According to r2SCAN+rVV10, SiBr4 [P21/c] has a theoretical Eg of 4.6 eV.
At the r2SCAN+rVV10 level, Mg3H4O5 [P-3m1] (+2% uniaxial strain along [1-100]) shows a theoretical Eg of 4.7 eV.
In experiments on unstrained CaF2 (fluorite, Fm-3m), the band gap is 12.0 eV. According to GGA-PBE, orthorhombic calcium fluoride [Pmc2_1] (sheared by +1.12% between the [100] and [010] axes) has a theoretical Eg of 6.3 eV.
At the GGA-PBEsol level, Cd4BeZnSe2Te4 [P3m1] shows a theoretical Eg of 0.3 eV.
According to LDA+U, trigonal HfS4Zr [P-3m1] (cell parameters taken from HfTiS4) has a theoretical Eg of 0.2 eV.
According to HSE06@PBE, orthorhombic F4NaP [Cmcm] (cell parameters taken from NaBF4) has a theoretical Eg of 4.5 eV.
According to HSE06@PBE, orthorhombic GeO4Si [Cmmm] (+1.5% axial strain in the [001] direction) has a theoretical Eg of 4.5 eV.
According to DFT-LDA, B2 GaRu (cell parameters taken from RuAl) has a theoretical Eg of 0.0 eV.
According to rev-vdW-DF2, hexagonal S4SnTi [P-6m2] (cell parameters taken from WSnS4) has a theoretical Eg of 0.0 eV.
At the HSE06@PBE level, rhombohedral Li2NbO6Ta [R3] (+3% axial strain in the [0001] direction) shows a theoretical Eg of 5.4 eV.
In experiments on unstrained MgGeO3 (Pbca), the optical gap is 5.68 eV (polycrystal, 295 K, diffuse reflectance). At the HSE06@PBE level, ilmenite-type MgGeO3 [R-3] (+1.5% uniaxial strain along [11-20], other dimensions held) shows a theoretical Eg of 5.9 eV.
According to DFT-LDA, AlNbO4 [P-4m2] (at 5 GPa) has a theoretical Eg of 2.2 eV.